Calculated properties

| Crystal | Symmetry | System | lab value | Method | Remark | Result |
|---|---|---|---|---|---|---|
| MnCsBr3 | #194 | - | ordered moment = 3.5 μB (CsNiCl3 type, for Mn, 4.5 K) | LDA+SOC | not the ground state | maximum local spin moment 4.334 Bohr magnetons; maximum on-site orbital magnetic moment (absolute value) 0.015 Bohr magnetons |
| zircon-type VGdO4 | - | - | - | PBEsol+U | - | maximum local spin moment 6.847 Bohr magnetons |
| MnCrO4 | #63 | - | - | mTASK | not the ground state | maximum local spin moment 4.405 Bohr magnetons |
| GdKSeS | #10 | - | - | MGGAC | - | maximum local spin moment 6.812 Bohr magnetons |
| Fe4RbKSe4 | P4/mmm | 1 + 1 superlattice | - | DFT-HSE06 | - | maximum local spin moment 3.262 Bohr magnetons |
| VSr2O3 | #164 | - | - | DFT-r2SCAN | not the ground state | maximum local spin moment 2.410 Bohr magnetons |
| PbFCl-type NdSeF | - | - | - | PBEsol+U+SOC | - | maximum local spin moment 2.818 Bohr magnetons; maximum on-site orbital magnetic moment (absolute value) 1.912 Bohr magnetons |
| Cs2MnCdBr6 | P-3m1 | 1 + 1 superlattice | - | DD-r2SCANH | - | maximum local spin moment 4.713 Bohr magnetons |
| InPd2CoSb | #187 | - | - | DFT (LDA) | doubtful | maximum local spin moment 0.101 Bohr magnetons |
| AuCeGe | #186 | - | ordered moment = 1.1 μB (for Ce, neutron powder diffraction) | DFT-PBEsol | - | maximum local spin moment 0.782 Bohr magnetons |
| MnCuNaTeSe | #156 | SL with (m, n) = (3, 3) | - | DFT-HSE06 | - | maximum local spin moment 4.483 Bohr magnetons |
| InGdO3 | #156 | SL with (m, n) = (1, 1) | - | DFT-HSE06 | - | maximum local spin moment 6.840 Bohr magnetons |
| FeAlAg2S4 | #82 | - | - | MVS | - | maximum local spin moment 3.747 Bohr magnetons |
| Zn2Fe8TiHf | #115 | SL with (m, n) = (1, 1) | - | v2-sregTM | doubtful: differences from other cells or methods may come from unequal k-meshes, smearings or other settings | maximum local spin moment 1.689 Bohr magnetons |
| GdAsO4 | #141 | - | - | DFT-HSE06 | - | maximum local spin moment 6.943 Bohr magnetons |
| MnMgSe2 | #129 | SL with (m, n) = (2, 2) | - | DFT-HSE06 | not the ground state | maximum local spin moment 4.548 Bohr magnetons |